{"compound": "Pt2CuAl", "space_group": "P4/mmm", "system": "Ga substituting for Pt, 1 in 16", "method": "LDA", "density of states within about 0.4 eV of the Fermi energy [states/eV per atom]": 0.238}
{"compound": "ScIn3Al2N6", "space_group": "P3m1", "method": "HSE06", "computed widest band gap in the vicinity of the Fermi level [eV]": 1.882, "computed gap between the highest occupied and lowest unoccupied levels [eV]": 1.882}
{"compound": "HfSeS", "space_group": "P3m1", "system": "Al substituting for Hf (site 1 of 2), 1 in 8", "method": "r2SCAN+D3(BJ)", "remark": "doubtful", "computed widest band gap in the vicinity of the Fermi level [eV]": 0.704}
{"compound": "tetragonal La₂BiO₂", "space_group": "#139", "system": "antimony-for-bismuth substitution, 1 in 5", "method": "PBE+D3(BJ)", "density of states within about 0.4 eV of the Fermi energy [states/eV per atom]": 0.162}
{"compound": "tetragonal Fe₂AsCl", "space_group": "#99", "system": "ultrathin sheet, 1 layer", "method": "rev-vdW-DF2", "E_f [eV/atom]": -0.05}
{"compound": "trigonal Ge₃C", "space_group": "#156", "system": "(112̄0) facet, 7.1 Å film", "method": "PBE", "remark": "doubtful: it includes the strain energy of another functional's geometry", "surface energy γ [J/m2]": 0.23}
{"compound": "rhombohedral CoAl₃", "space_group": "#166", "system": "(112̄0) facet, 4.2 Å film", "method": "LDA", "net magnetic moment μ [μB/atom]": 0.27}
{"compound": "orthorhombic PtCo₂Si₆", "space_group": "#71", "system": "(001) facet, 22.8 Å film", "method": "PBE", "computed band-gap energy [eV]": 0.00}
{"compound": "tetragonal zirconium silicon sulfide (ZrSiS)", "space_group": "#129", "system": "(100) facet, 12.4 Å film", "method": "PBEsol", "remark": "doubtful: it includes the strain energy of another functional's geometry", "surface energy γ [J/m2]": 1.79}
{"compound": "Zr3N2", "space_group": "R-3c", "system": "(0001) surface, 5.2 Å film", "method": "PBE", "surface energy γ [J/m2]": 2.31}
{"compound": "iron monoboride (FeB)", "system": "slab cut parallel to the (010) plane, about 7 Å thick", "method": "r2SCAN", "remark": "doubtful", "work function Φ [eV]": 4.78}
{"compound": "hexagonal close-packed magnesium metal", "system": "(0001) facet, 15.5 Å film", "method": "PBE", "computed band-gap energy [eV]": 0.00, "experimental value": "bulk Mg (P63/mmc): band gap = 0 eV (a metal, no gap)"}
{"compound": "monoclinic dicopper tin trisulfide (Cu₂SnS₃)", "space_group": "#9", "system": "(010) facet, 5.7 Å film", "method": "PBEsol", "average nearest-neighbor distance ⟨d_NN⟩ [angstrom]": 2.276, "slab thickness between the outermost nuclei [angstrom]": 4.194, "shortest interatomic distance d_min [angstrom]": 2.228}
{"compound": "monoclinic Pb₂SnSiCl₁₂", "space_group": "#5", "method": "HSE06@PBE", "computed band-gap energy [eV]": 3.46}
{"compound": "rhombohedral Li₂NbBiO₆", "space_group": "#148", "system": "tin-for-bismuth substitution, 25% Sn", "method": "PBEsol", "unit-cell parameter a [angstrom]": 5.204, "cell parameter along the c axis [angstrom]": 14.26, "mean dopant-site bond length (CN = 6) [angstrom]": 2.072, "relative change in volume per atom [%]": -0.641}
{"compound": "titania-II", "system": "(001) facet, 4.9 Å film", "method": "r2SCAN", "surface energy γ [J/m2]": 1.16, "experimental value": "TiO2 (rutile, P42/mnm): mean surface energy = 2.2 J/m² (anhydrous surface)"}
{"compound": "MnNiAl", "space_group": "P63/mmc", "method": "LDA", "net magnetic moment μ [μB/atom]": 1.04}
{"compound": "Ta3Nb4VC2N6", "space_group": "Cm", "method": "RPBE", "density of states within about 0.4 eV of the Fermi energy [states/eV per atom]": 0.363}
{"compound": "monoclinic Ge₄SSeTe₂", "space_group": "#6", "system": "ultrathin sheet, 2 layers", "method": "rev-vdW-DF2", "remark": "doubtful", "cleaving energy [J/m2]": 0.44}
{"compound": "triclinic Ag₂AlInCl₈", "space_group": "#2", "method": "PBE+D3(BJ)", "average volume per atom [Å3/atom]": 23.8}
{"compound": "rhombohedral IrCo", "space_group": "#166", "system": "(112̄0) facet, 6.5 Å film", "method": "LDA", "average nearest-neighbor distance ⟨d_NN⟩ [angstrom]": 2.459, "slab thickness between the outermost nuclei [angstrom]": 5.060, "shortest interatomic distance d_min [angstrom]": 2.416}
{"compound": "orthorhombic Ge₂SiC", "space_group": "#25", "system": "phosphorus-for-carbon substitution, 25% P", "method": "GFN1-xTB (tight binding)", "remark": "doubtful: the cells may differ in a second way, such as a distortion that only some of them made, so their differences needn't come from the stated change", "density of states within about 0.4 eV of the Fermi energy [states/eV per atom]": 0.177}
{"compound": "monoclinic TaNbV₂O₁₀", "space_group": "#6", "method": "r2SCAN", "mixing energy relative to Ta₃NbO₁₀ and NbV₃O₁₀ in the Pm structure [meV atom⁻¹]": 15.06}
{"compound": "rhombohedral SnSiGe₂", "space_group": "#160", "method": "PET-MAD-S 1.6 (machine-learned potential)", "E_f [eV/atom]": 0.08}
{"compound": "monoclinic GaAlO₃", "space_group": "#8", "system": "neutral gallium vacancy (6-fold site), 30-atom cell, from the pure elements", "method": "MACE-MPA-0 (machine-learned potential)", "formation energy E_f [eV]": 9.55}
{"compound": "monoclinic SnHfGe₂O₈", "space_group": "#3", "method": "r2SCAN", "remark": "doubtful", "reciprocal of the direction-averaged inverse hole effective mass [mₑ]": 1.520}
{"compound": "rhombohedral LaYSb₂", "space_group": "#166", "system": "(112̄0) facet, 6.8 Å film", "method": "PBE", "density of states within about 0.2 eV of the Fermi energy [states/eV per atom]": 0.541}
{"compound": "GeSiO4", "space_group": "Cmmm", "system": "(100) surface, 9.1 Å film", "method": "HSE06@PBE", "E_vac − E_VBM [eV]": 9.19}
{"compound": "rhombohedral GeSb₂Se₂Te₂", "space_group": "#160", "system": "neutral interstitial antimony, 28-atom cell", "method": "LDA", "computed gap between the highest occupied and lowest unoccupied levels [eV]": 0.000}
{"compound": "monoclinic Ga₂AlAs₃", "space_group": "#6", "system": "neutral gallium-on-aluminum antisite defect (site 2 of 2), 24-atom cell, from the pure elements", "method": "LDA", "remark": "doubtful: it includes the strain energy of another functional's geometry", "formation energy E_f [eV]": 0.31}
{"compound": "marcasite iron ditelluride", "space_group": "#58", "system": "(001) facet, 7.8 Å film", "method": "PBEsol", "remark": "doubtful", "computed band-gap energy [eV]": 0.00, "experimental value": "bulk FeTe2 (Pnnm): band gap = 0.35 eV (electrical transport)"}
{"compound": "monoclinic CdZn₆O₇", "space_group": "#12", "system": "nitrogen-for-oxygen substitution (site 1 of 4), 14.3% N", "method": "PBE0+D4", "remark": "doubtful", "net spin magnetic moment per cell [Bohr magnetons]": 0.440, "maximum spin magnetic moment on a single atom [Bohr magnetons]": 0.228}